La2CuS4 (P21/c): calculated and measured properties

### Volume
| source | value | notes |
|---|---|---|
| DFT (r2SCAN) | 22.15 Å³/atom | calculated |
| r2SCAN+rVV10 | 21.88 Å³/atom | calculated |
| measured | 21.90 Å³/atom | diffraction |